compound	space group	system	functional	remark	result	observed
Sb2SeTe2	-	sheet, +1% uniaxial strain along a shortest lattice vector	HSE06@PBE	-	theoretical minimum direct band gap 1.157 eV	-
tantalum disulphide	-	2D sheet, +1.5% equibiaxial in-plane strain	PET-OMat-S (machine-learned potential)	-	lowest optical-branch frequency at the BZ center (negative for an imaginary mode) 191.3 cm^-1	-
potassium scandium double molybdate	P-3m1	1.5 GPa	WC	-	V/N 17 Å³ per atom	-
stannic sulfide	Fd-3m	+1% (001) biaxial strain	DFT (PBE)	-	lowest optical-branch frequency at the BZ center (negative for an imaginary mode) 59.42 cm^-1	-
Ga3PAs2	P3m1	-	PET-OMat-S (machine-learned potential)	-	bulk modulus 64 GPa	-
t-tellurium	-	-1% (10-10) biaxial strain	DFT-LDA	-	lowest optical-branch frequency at the BZ center (negative for an imaginary mode) 78.72 cm^-1	-
Al5PAs4	I-4	-3% biaxial strain in the (001) plane	DFT (PBE)	-	V/N 22 Å³ per atom	-
Al2Zr4CN	P-3m1	keeping the Ti4Al2CN lattice	DFT (PBE)	-	electronic DOS in a window of about ±0.2 eV centered on the Fermi energy 0.471 states/eV per atom	-
TiAl2PbO6	I-42m	-	r2SCAN meta-GGA	-	E_f -2.6 eV atom⁻¹	-
SiSn	Pmma	-	PET-MAD-S 1.6 (machine-learned potential)	-	V/N 27 Å³ per atom	-
TiSTe	-	2D sheet, +3% equibiaxial in-plane strain	DFT (PBEsol)	-	average distance from each atom to its closest neighbor 2.528 Å; distance between the outermost atomic planes 3.015 Å; distance from tellurium to the closest atom in its first coordination shell 2.798 Å; largest Te–ligand distance in the first coordination shell 2.798 Å	-
Hf3VC4	Pm-3m	-	DFT (PBEsol)	-	Poisson's ratio from the Hill-averaged bulk and shear moduli 0.207; longitudinal sound speed in the polycrystalline material 6.694 km s⁻¹; transverse wave speed c_T in a polycrystalline solid 4.066 km s⁻¹; θ_D from the mean sound velocity 591.9 K	-
GeSi11	P-4m2	+1.2% (001) biaxial strain	Tersoff (force field)	-	E_strain 2.531 meV per atom; direction-averaged in-plane stress σ_ip (positive for tension) 1.656 GPa	-
LaTaO4	P-4m2	on the lattice of LuTaO4	LAK	-	electron effective mass m* 0.80 mₑ	-
WMo2S4TeSe	-	sheet	DFT (PBEsol)	doubtful	electron affinity (EA) 3.6 eV	-
Cu4Pt	Immm	-	MACE-MPA-0 (machine-learned potential)	-	bulk modulus 156 GPa	-
VZrSe3Te	-	2D sheet	DFT (PBE)	-	magnetic moment per atom 0.2 Bohr magnetons per atom	-
rock-salt AgCl	Fm-3m	-	DFT (PBEsol)	-	theoretical electronic band gap 0.7 eV	band gap = 3.0 eV
ZrHfF8	P2	-	GLLB-SC	-	theoretical minimum direct band gap 10.25 eV	-
zinc-blende germanium carbide	F-43m	-0.75% (110) biaxial strain	WC	-	electron effective mass m* 0.32 mₑ	-
10H-carborundum	P3m1	under uniaxial strain of -1% in the [0001] direction	SevenNet-0 (machine-learned potential)	-	V/N 10 Å³ per atom	unstrained SiC (P3m1): volume = 10.34 Å³/atom (diffraction)
RbCsI2	P4/mmm	-	DFT (PBEsol)	-	V/N 44 Å³ per atom	-
Nb2TaCN2	P-6m2	-	MACE-MPA-0 (machine-learned potential)	-	bulk modulus 327 GPa	-
WTaSe2Te2	P-6m2	6 GPa	rev-vdW-DF2	-	a 3.410 Å; c lattice constant 12.71 Å; theoretical density 10.10 g/cc; average distance from each atom to its closest neighbor 2.645 Å; distance from tellurium to the closest atom in its first coordination shell 2.705 Å; largest Te–ligand distance in the first coordination shell 2.705 Å	-
PtRuBe2	P4/mmm	-	PW91	-	lowest optical-branch frequency at the BZ center (negative for an imaginary mode) 106.6 cm^-1	-
Ru2B3	P63/mmc	-1% (0001) biaxial strain	DFT-LDA	-	V/N 9 Å³ per atom	unstrained Ru2B3 (P63/mmc): volume = 9.36 Å³/atom (diffraction)
NiCoGeSi	Pm	-	DFT-LDA	-	electronic DOS in a window of about ±0.2 eV centered on the Fermi energy 0.357 states/eV per atom	-
AlCoIr2	P3m1	-	LDA (VWN)	doubtful	magnetic moment per atom 0.2 Bohr magnetons per atom	-
HfCl4	P2/c	-3% uniaxial strain along [001], other dimensions held	PBE+D3(BJ)	-	E_strain 3.798 meV per atom; axial stress under uniaxial loading (tensile positive) -1.337 GPa	-
indium(II) sulfide	-	2D sheet, -1% equibiaxial in-plane strain	rSCAN	-	harmonic mean of the directional hole effective masses 0.569 mₑ	-
AlGaMn4B4	C2/m	+1% (010) biaxial strain	DFT (PBEsol)	-	electronic DOS in a window of about ±0.2 eV centered on the Fermi energy 0.585 states/eV per atom; spin polarisation near the Fermi level 25.54 %; largest on-site spin moment 0.477 μ_B	-
AgNbO3	R3c	-	BLYP	-	V/N 13 Å³ per atom	AgNbO3 (Pbcm): volume = 12.15 Å³/atom (292 K, diffraction)